(010) Ta2O5 surface [Pmmn], 19.5 Å thick / SevenNet-0 (machine-learned potential) / surface energy 0.6 J/m²
In4Ga2NSb5 [P3m1] / PBEsol / density of states within about 0.4 eV of the Fermi level 0.146 states/eV per atom
Sn2Ge5Si5 [Pm], P substitutional on Si (site 3 of 5), sublattice concentration 1/10 / optB86b-vdW (remark: doubtful: it includes the strain energy of another functional's geometry) / substitution energy -0.1 eV
TiVGe2Si2 [F222] / r2SCAN (remark: doubtful: it includes the strain energy of another functional's geometry) / energy of formation -0.3 eV per atom
gahnite (ZnAl2O4) / PBEsol / energy of formation -2.7 eV per atom [observed: formation enthalpy = -2067 kJ/mol, or -3.06 eV/atom (cubic)]
PtNiAl2 [Pmmm], (110) surface, 10.6 Å film / PBEsol (remark: doubtful) / density of states within about 0.2 eV of the Fermi level 0.421 states/eV per atom
(001) rock-salt HfN surface [Fm-3m], 9.1 Å thick / rev-vdW-DF2 (remark: doubtful: it includes the strain energy of another functional's geometry) / surface energy 1.9 J/m²
(001) MnP-type PdSi surface [Pnma], 12.2 Å thick / LDA / surface energy 2.1 J/m²
4H-SnS2, ultrathin sheet, layer count 3 / PBE+D3(BJ) / electron affinity 5.3 eV [observed: SnS2 (P-3m1): electron affinity = 4.24 eV]
In4AlP3As2 [Cm], Si substitutional on P (next to 4 In), sublattice concentration 1/9 / PBEsol / lattice constant a 7.197 Å / lattice constant b 4.160 Å / lattice constant c 17.20 Å / mean distance from the doped site to its 4 nearest neighbours 2.540 Å / change in volume per atom 0.383 %
PdCuSn2 [Pnnm], (010) surface, 3.5 Å film / PBEsol / mean distance to the nearest neighbour 2.580 Å / distance between the film's outermost nuclei 1.756 Å / shortest distance between two atoms 2.569 Å
PbS2 [I4/mcm], (100) surface, 6.1 Å film / PBEsol / electron affinity 4.8 eV
(100) Cu2TlSe2 surface [I4/mmm], 7.6 Å thick / WC / density of states within about 0.2 eV of the Fermi level 0.532 states/eV per atom
wurtzite BN / revPBE (remark: doubtful: it includes the strain energy of another functional's geometry) / energy of formation -1.0 eV per atom [observed: formation enthalpy = -263.2 kJ/mol, or -1.364 eV/atom (powder, 298.15 K, fluorine bomb calorimetry)]
Zr6CN3 [R3], neutral N vacancy (site 2 of 3), 30-atom cell, from the pure elements / MACE-MPA-0 (machine-learned potential) / defect formation energy 3.8 eV
GaAl3O6 [R3], neutral Ga monovacancy, 40 atoms per supercell / PBE / mean outward shift of the defect site's first shell of neighbours 0.133 Å / largest shift of a host atom 0.237 Å
NbWMo2 [Cmm2] / PET-MAD-S 1.6 (machine-learned potential) (remark: without LO-TO splitting) / top optical phonon 219 cm⁻¹
SnBeS2 [Cm], ultrathin sheet, layer count 2 / LDA (remark: doubtful) / ionization potential 6.2 eV
(100) α-PbO2-type TiO2 surface, 9.0 Å thick / LDA / ionization potential 8.1 eV [observed: TiO2 (anatase, I41/amd): ionisation energy = 7.3 eV (valence band maximum relative to vacuum)]
Ga3Al2PSb3As [Cm] / PET-OMat-S (machine-learned potential) / energy of formation -0.2 eV per atom
(001) rock-salt InN surface, 13.9 Å thick / rev-vdW-DF2 (remark: doubtful) / density of states within about 0.2 eV of the Fermi level 0.060 states/eV per atom
(11-20) Cd2AsCl surface [P3m1], 6.8 Å thick / PBE / mean distance to the nearest neighbour 2.594 Å / distance between the film's outermost nuclei 5.157 Å / shortest distance between two atoms 2.543 Å
(110) NiW surface [P4/mmm], 5.6 Å thick / PBEsol / surface energy 3.2 J/m²
(110) ZrTi3N4 surface [P4/mmm], 10.8 Å thick / PBE / work function 2.5 eV
Ti2TaNbRu4 [P4/mmm], neutral Ti-on-Nb antisite, 32-atom cell, from the pure elements / PBEsol / defect formation energy -1.3 eV
IrCu5Al6 [Pmmm], Fe substitutional on Cu (next to 8 Al, 5 Cu and 1 Ir), sublattice concentration 1/10 / PBEsol / lattice constant a 2.944 Å / lattice constant b 5.924 Å / lattice constant c 8.828 Å / mean distance from the doped site to its 14 nearest neighbours 2.691 Å / change in volume per atom -1.042 %
(010) Te2GeO6 surface [P21/c], 10.3 Å thick / HSE06@PBE / computed band gap 4.0 eV
GaSe [C2/m], sheet, 3 layers / LDA / hole mass (harmonic mean over directions) 1.071 m_e
WMoTe4 [Pmma], ultrathin sheet, 1L / rev-vdW-DF2 / ionization potential 5.0 eV
(100) HfZrAs4 surface [Pmn21], 3.6 Å thick / LDA / surface energy 1.2 J/m²
(100) VGeO4 surface [Cmmm], 12.7 Å thick / PBEsol / density of states within about 0.2 eV of the Fermi level 0.259 states/eV per atom / largest spin moment on one atom 0.720 μB
(001) CoNi2Si6 surface [Immm], 22.6 Å thick / MACE-MPA-0 (machine-learned potential) / surface energy 1.3 J/m²